First-principles data

[DFT (r2SCAN)] gurimite (V2Ba3O8): cell parameter a = 5.790 angstrom, c = 21.34 angstrom [experimental value: a = 5.791, c = 21.321 Å (diffraction)]
[DFT (r2SCAN)] Sr2TiO3F2 (P4/nmm), V substituting for Ti, 12.5% V: total spin magnetic moment of the cell = 1 Bohr magnetons, largest local magnetic moment (spin contribution) = 0.740 Bohr magnetons
[DFT (r2SCAN)] rhombohedral Al9Y2Sr (R-3m): DOS within ~0.4 eV of EF = 0.416 states/eV per atom
[rev-vdW-DF2] TiBrClI (P21/m) (remark: doubtful: the cell's symmetry or starting geometry may have kept it from a lower structure): DOS within ~0.4 eV of EF = 1.075 states/eV per atom, spin polarisation in the vicinity of the Fermi level = 18.84 %, largest local magnetic moment (spin contribution) = 0.135 Bohr magnetons
[DFT (r2SCAN)] orthorhombic Ni2CaP4 (Fddd), (010) slab, film thickness 11.5 Å: avg. NN distance rNN = 2.262 angstrom, distance between the top and bottom atomic planes of the slab = 10.44 angstrom, shortest interatomic distance d_min = 2.104 angstrom
[hybrid DFT (HSE06)] monoclinic Ge2Si (Cm), Si-site Ga (site 2 of 4), 12.5% Ga doping: calculated max. energy gap near EF = 0.528 eV, calculated HOMO-LUMO energy gap ΔEHL = 0.000 eV
[hybrid DFT (HSE06)] cubic SnAuLa (F-43m), (110) slab, film thickness 9.7 Å: calculated energy band gap = 0.4 eV
[DFT (r2SCAN)] orthorhombic Pb5S2SeTe2 (Imm2), (010) slab, film thickness 12.4 Å: surface energy per unit area = 0.1 J m-2
[hybrid DFT (HSE06)] cubic Co7Zr4Ge6 (Im-3m), neutral Ge antisite on the Co site (6-fold site), 34-atom supercell, elemental reference states (remark: doubtful: it includes the strain energy of another functional's geometry): formation enthalpy = 3.2 eV
[DFT (r2SCAN)] monoclinic WZnO4 (P21/c), (010) slab, film thickness 7.0 Å: CBM depth below vacuum = 5.2 eV
[DFT (r2SCAN)] Sr2LaInTe4 (P2/m), Sb substituting for Te (next to 2 In, 1 La and 3 Sr), 1 in 16: substitution energy E_sub = 1.7 eV
[hybrid DFT (HSE06)] Cs2CaF4 (I4/mmm), (001) surface, 7.4 Å film: avg. NN distance rNN = 2.517 angstrom, distance between the top and bottom atomic planes of the slab = 4.489 angstrom, shortest interatomic distance d_min = 2.241 angstrom
[DFT (r2SCAN)] monoclinic Sn2Ag3Au4 (C2/m): cell parameter a = 8.960 angstrom, b = 4.357 angstrom, c = 8.861 angstrom, ρ = 13.22 g/cm³, avg. NN distance rNN = 2.891 angstrom, β (conventional cell) = 101.5 °
[WC] orthorhombic Au10CaBa (Pmmm), neutral Au vacancy (site 1 of 5), 24-atom supercell, elemental reference states (remark: doubtful: it includes the strain energy of another functional's geometry): formation enthalpy = 1.3 eV
[DFT (r2SCAN)] tetragonal Ag2Au3 (I4/mmm), (110) slab, film thickness 8.1 Å: avg. NN distance rNN = 2.865 angstrom, distance between the top and bottom atomic planes of the slab = 6.221 angstrom, shortest interatomic distance d_min = 2.837 angstrom
[hybrid DFT (HSE06)] CoNi4 (I4/m), (001) surface, 5.2 Å film: calculated energy band gap = 0.0 eV
[PET-OMat-S (machine-learned potential)] B5SbAs4 (R3m), (11-20) surface, 6.9 Å film: surface energy per unit area = 1.3 J m-2
[DFT (PBEsol)] tetragonal Ga2AuPt2 (P4/mbm), (100) slab, film thickness 3.7 Å: DOS within ~0.2 eV of EF = 0.418 states/eV per atom
[HISS] orthorhombic SnRbCl3 (Amm2), (010) slab, film thickness 7.6 Å (remark: doubtful: the cells may differ in a second way, such as a distortion that only some of them made, so their differences needn't come from the stated change): CBM depth below vacuum = 2.4 eV
[DFT (r2SCAN)] tetragonal AlCuAgTi (P4mm), (110) slab, film thickness 4.0 Å: vacuum work function = 4.3 eV
[DFT (PBEsol)] cubic OsTiSr2O6 (Fm-3m), neutral Sr vacancy, simulation box of 40 atoms: DOS within ~0.4 eV of EF = 0.466 states/eV per atom
[DD-RSH-CAM] monoclinic TiZr2Pb3O9 (Cm), Zr-site Sn, 1/6 substitution: calculated max. energy gap near EF = 4.816 eV, calculated HOMO-LUMO energy gap ΔEHL = 4.816 eV
[DFT (PBEsol)] hexagonal Sn3Ni2 (P63/mmc), (0001) slab, film thickness 6.2 Å: vacuum work function = 3.9 eV
[PET-MAD-S 1.6 (machine-learned potential)] tetragonal Nb4TaCN4 (I4mm), neutral N vacancy (site 3 of 4), 50-atom supercell, elemental reference states: formation enthalpy = 1.6 eV